According to MS-B86bl, CrFePt6 in P4/mmm (1 + 1 superlattice) has an atomic volume of 14.4 Å^3/atom.
According to rigid-ion Morse (force field), rock-salt SrO in Fm-3m has an atomic volume of 17.0 Å^3/atom. Experimentally, it has a volume of 17.18 Å³/atom (diffraction).
According to MACE-MPA-0 (machine-learned potential), Co2 Sc1 Ti4 Y1 in Pm (superlattice with 1/1 periodicity) has an atomic volume of 17.6 Å^3/atom.
According to AM05, K6 O1 Se2 in P-3m1 has an atomic volume of 28.9 Å^3/atom.
According to HSE06 hybrid DFT, AlB2-type tungsten diboride has an atomic volume of 8.7 Å^3/atom. Experiment gives it a volume of 8.03 Å³/atom (diffraction).
According to GGA-PBEsol, Ag1 As1 Cu1 O2 P1 Th2 in Pm (superlattice with 2/2 periodicity) has an atomic volume of 16.5 Å^3/atom.
At the r2SCAN meta-GGA level, S1 Se1 Ti1 in Imma (superlattice with 1/1 periodicity) shows an atomic volume of 21.1 Å^3/atom.
At the r2SCAN meta-GGA level, CdHgC2N4 in R-3m (1 + 1 superlattice) shows an atomic volume of 13.7 Å^3/atom.
At the HSE06+D3 level, Ga4 S2 Se1 Te1 in P3m1 (superlattice with 1/1 periodicity) (remark: doubtful: the cell isn't fully relaxed) shows an atomic volume of 25.2 Å^3/atom.
At the GGA-PBEsol level, ordered Zr0.5Ti0.5Si in Pmn21 shows an atomic volume of 15.9 Å^3/atom.
At the HSE06 hybrid DFT level, NaAgCdSeS in P3m1 (3 + 3 superlattice) shows an atomic volume of 23.3 Å^3/atom.
At the BLYP level, Ag2 Bi1 Sb1 in Pmma (superlattice with 1/1 periodicity) shows an atomic volume of 26.2 Å^3/atom.
At the PET-OMat-S (machine-learned potential) level, Mg2Hg4S4TeSe in Cm shows an atomic volume of 27.8 Å^3/atom.
According to HSE06 hybrid DFT, NiO (nickel oxide) in P42/mmc has an atomic volume of 9.7 Å^3/atom. In the lab, NiO (Fm-3m) shows a volume of 9.12 Å³/atom (diffraction).
At the HSE06 hybrid DFT level, Ag4 S1 Se4 Si2 Te1 in Pmc21 (superlattice with 2/2 periodicity) shows an atomic volume of 25.3 Å^3/atom.
At the MACE-MPA-0 (machine-learned potential) level, K2 O6 Ti1 Zr1 in Cm (superlattice with 1/1 periodicity) shows an atomic volume of 14.1 Å^3/atom.